compound  space group  measured  method  remark  volume [Å³/atom]
layered LiVO2  -  -  SCAN  -  9
antifluorite Li2S  Fm-3m  volume = 15.62 Å³/atom (diffraction)  optB86b-vdW  -  15
marcasite-type FeSe2  Pnnm  volume = 16.48 Å³/atom (50 K, diffraction)  PBEsol, at 300 K with vibrations, on the crystal relaxed again in that  -  16
Co3Al2Si3O12 garnet  -  volume = 9.41 Å³/atom (diffraction)  r2SCAN+U, at 300 K with vibrations  -  10
sphalerite (ZnS)  -  volume = 19.84 Å³/atom (diffraction)  BLYP  -  21
CaZn2N2  P-3m1  -  revPBE+D3  -  12
AsI3  R-3  volume = 40.19 Å³/atom (diffraction)  HSE06  -  48
K3YF6  P21/c  -  HSE06  -  19
KInSe2  C2/c  volume = 31.17 Å³/atom (diffraction)  r2SCAN0  -  32
Ba9SrTi10O30  P4  -  PBE+D3  -  13
Zn2P2S6  C2/m  -  r2SCAN  -  21
HgIn2S4 thiospinel  -  volume = 22.57 Å³/atom (diffraction)  revPBE  -  25
EuIr2Si2  I4/mmm  volume = 16.78 Å³/atom (diffraction)  r2SCANh  -  17
BaCuSeF  P4/nmm  -  PBEsol  -  20
CsSnI3  Pnma  volume = 43.59 Å³/atom (300 K, diffraction)  r2SCANh  it relaxed far from the starting structure  47